First-principles data

At the r2SCAN + SOC level, tetragonal K2BeSnSe4 [I-4] shows a spin splitting ΔE_VB of 9 meV, a valence-band linear Rashba/Dresselhaus spin-splitting coefficient of 0.19 eV Å, a conduction-band spin splitting Δ_c of 0.00 meV and a conduction-band spin-splitting constant α of 0.07 eV Å.
According to r2SCAN+U, triclinic MgCrO3 [P-1] has an elastic stiffness constant C11 of 340 GPa, an elastic stiffness constant C12 of 146 GPa, an elastic stiffness constant C13 of 100 GPa, an elastic stiffness constant C22 of 322 GPa, an elastic stiffness constant C23 of 94.6 GPa and an elastic stiffness constant C33 of 283 GPa.
At the r2SCAN level, hexagonal ScNi6P4 [P-6m2] shows a shear modulus of elasticity of 70.0 GPa, an E-modulus of 187 GPa, a Poisson's ratio of 0.34, a mass per unit volume of 6.66 g cm⁻³, a B of 189 GPa and a universal anisotropy index (5G_V/G_R + K_V/K_R − 6) of 0.02.
According to r2SCAN, HfTiPd [P4/nmm] has an ε_1 at 633 nm of -11 and an imaginary part of the dielectric constant at a wavelength of 633 nm of 25.
According to r2SCAN, BaCuMgSe3 [Cmcm] has a density of states at the Fermi energy of 0.66 per eV per atom.
At the r2SCAN level, Al2TeS4 [I4/m] shows an average atomic basin volume of aluminum from Bader analysis of 5.3 Å³, an average atomic basin volume of tellurium from Bader analysis of 32.3 Å³ and an average atomic basin volume of sulfur from Bader analysis of 31.1 Å³.
At the r2SCAN level, triclinic BaCa3Si10O6N12 [P1] shows an elastic stiffness constant C24 of 12.4 GPa, an elastic stiffness constant C25 of -4.3 GPa, an elastic stiffness constant C26 of 8.7 GPa, an elastic stiffness constant C34 of 3.3 GPa, an elastic stiffness constant C35 of -7.1 GPa and an elastic stiffness constant C36 of 5.4 GPa.
According to r2SCAN, ScWFe4 [F-43m] has an unsigned on-site spin magnetic moment (Sc, w/ SOC) of 0.33 μB, an unsigned on-site spin magnetic moment (W, w/ SOC) of 0.69 μB, an unsigned on-site spin magnetic moment (Fe, w/ SOC) of 2.44 μB and a total spin magnetization with SOC of 7.95 μB per formula unit.
According to r2SCAN+rVV10, monoclinic Li3VO4·8H2O [Pc] has a density of states effective mass for electrons of 11 m_e, a N_c at room temperature of 9.4e+20 cm⁻³, a splitting between the lowest and second-lowest conduction bands of 0.00 eV, an effective mass of holes of 16 m_e, a hole DOS effective mass of 10 m_e and a 300 K effective density of valence-band states N_V of 8.5e+20 cm⁻³.
At the r2SCAN level, triclinic ReSi2O3(PO4)3 [P-1] shows a cell volume per atom of 13.4 Å³/atom.
At the r2SCAN+rVV10 level, orthorhombic SrSmCuTe3 [Cmcm] shows a principal component of the electric field gradient at the strontium site of -2.69 ×10²¹ V/m², a Sr quadrupolar asymmetry parameter η_Q of 0.43, a magnitude of e²qQ/h at the Sr site of 19.9 MHz, a highest nuclear quadrupole resonance frequency of strontium of 3.26 MHz, a principal component of the electric field gradient at the copper site of 0.62 ×10²¹ V/m² and a Cu quadrupolar asymmetry parameter η_Q of 0.87.
According to r2SCAN, orthorhombic Ca3CuGa2 [Pnma] has a 3d orbital population per Cu atom (occupied states) of 9.8, a normalized first moment of the occupied Cu 3d projected density of states about E_F of -3.13 eV, a 4s orbital population per Ga atom (occupied states) of 1.6, a normalized first moment of the occupied Ga 4s projected density of states about E_F of -5.93 eV, a 4p orbital population per Ga atom (occupied states) of 3.2 and a normalized first moment of the occupied Ga 4p projected density of states about E_F of -1.39 eV.
At the r2SCAN+rVV10 level, monoclinic Hg3GeTe2F6 [C2/m] shows a calculated E_g of 2.67 eV.
At the r2SCAN+U shifted to the HSE06 gap level, triclinic MgVF6 [P-1] shows a refractive index n at 55° from [010] (λ = 589 nm) of 1.54, a n (λ = 589 nm, E at 27° to a) of 1.56 and a refractive index n at 47° from [010] (λ = 589 nm) of 1.57.
According to r2SCAN+U, tetragonal Ca3Mn2Si3O12 [I41/a] has a CBM effective mass of 19.00 m_e.
At the r2SCAN+U shifted to the HSE06 gap level, monoclinic Cs4Rb2ZnFeO5 [Cm] shows a n(589 nm) at 39° from c of 1.92, a refractive index along the b axis at 589 nm of 1.93 and a n (λ = 589 nm, E at 42° to a) of 1.95.
At the r2SCAN + SOC level, InIBr [C2] shows a spin splitting ΔE_VB of 140 meV, a valence-band linear Rashba/Dresselhaus spin-splitting coefficient of 0.66 eV Å and a conduction-band spin splitting Δ_c of 40 meV.
At the r2SCAN+rVV10 level, trigonal RbCaScCl6 [P-31c] shows a principal component of the electric field gradient at the chlorine site of 4.62 ×10²¹ V/m², a Cl quadrupolar asymmetry parameter η_Q of 0.66, a magnitude of e²qQ/h at the Cl site of 9.13 MHz and a highest nuclear quadrupole resonance frequency of chlorine of 4.89 MHz.
According to r2SCAN+U, rhombohedral CoMoF6 [R-3] has a cell volume per atom of 13.3 Å³/atom.
According to r2SCAN, tetragonal Zr8NiCu3 [P4/mmm] has a reflectance at a wavelength of 450 nm of 60 %, a reflectance at a wavelength of 550 nm of 58 %, a reflectance at a wavelength of 633 nm of 57 % and a reflectance at a wavelength of 650 nm of 58 %.
At the r2SCAN+U level, monoclinic iron(II) diphosphate [C2/m] shows a cell volume per atom of 11.1 Å³/atom. Measurements on Fe2P2O7 (P21/c) find a volume of 11.11 Å³/atom (298 K, diffraction).
According to r2SCAN, monoclinic Eu2AmTaO6 [P21/c] has an energy above the hull (EAH) of 7 meV per atom, an E_coh of 6.43 eV atom⁻¹, a mass per unit volume of 9.46 g cm⁻³ and an energy of formation including the spin-orbit interaction of -3.274 eV atom⁻¹.
According to r2SCAN+U, rhombohedral BaNi3(CO3)4 [R32] has a principal component of the electric field gradient at the barium site of -11.8 ×10²¹ V/m², a Ba quadrupolar asymmetry parameter η_Q of 0.00, a magnitude of e²qQ/h at the Ba site of 67.3 MHz, a highest nuclear quadrupole resonance frequency of barium of 33.7 MHz, a principal component of the electric field gradient at the nickel site of 1.48 ×10²¹ V/m² and a Ni quadrupolar asymmetry parameter η_Q of 0.07.
According to r2SCAN, tetragonal RuIr2Ga4 [I4/mmm] has an imaginary part of the dielectric constant due to interband transitions at 3 eV of 12 and an imaginary part of the dielectric constant due to interband transitions at 5 eV of 5.9.
According to r2SCAN, monoclinic SrScH5 [C2/c] has an energy separation between the two highest valence bands of 1.06 eV.
According to r2SCAN, hexagonal nickel sulphide [P63/m] has a 3d orbital population per Ni atom (occupied states) of 8.7, a normalized first moment of the occupied Ni 3d projected density of states about E_F of -2.41 eV, a 3p orbital population per S atom (occupied states) of 4.6 and a normalized first moment of the occupied S 3p projected density of states about E_F of -4.71 eV.
According to r2SCAN, tetragonal Pd3AgAu4 [I4/mmm] has a volume-normalised absorption cross-section of a small spherical particle in water over 400–700 nm of 21 μm²/μm³ and a volume-normalised absorption cross-section of a small spherical particle in water over 700–1350 nm of 5.0 μm²/μm³.
At the HSE06 level, triclinic V2O3F3 [P1] shows a calculated E_g of 2.41 eV.
At the r2SCAN level, the 119Sn Mössbauer spectrum of CaSnO2S [P4mm] shows a tin isomer shift referenced to SnO2 or CaSnO3 of 0.51 mm/s, a quadrupole splitting ΔE_Q of Sn of 0.03 mm/s, a principal component of the electric field gradient at the tin site of -0.37 ×10²¹ V/m² and a Sn quadrupolar asymmetry parameter η_Q of 0.00.
According to r2SCAN+rVV10, Rb3LiTh2Te6 [C2/m] has a tellurium 5s band centre (filled states only, valence band top at zero) of -9.49 eV, a 5p orbital population per Te atom (occupied states) of 4.8 and a tellurium 5p band centre (filled states only, valence band top at zero) of -1.12 eV.
According to r2SCAN, orthorhombic Hf2TiB2 [Immm] has a CIELAB lightness L* of 78, a color coordinate a* of -5, a b* coordinate in CIELAB colour space of 4 and a CIELAB chroma of 6.
At the r2SCAN level, tetragonal Zr2MoAl [P4/mmm] (remark: metallic, and in good metals electrons carry most of the heat) shows a K/μ of 2.51, a compressional wave velocity of 5.43 km/s, a shear sound velocity of 2.77 km/s, a Debye-averaged speed of sound of 3.10 km/s, a Debye temp. of 346 K and a lower limit of lattice thermal conductivity of 0.85 W m⁻¹ K⁻¹.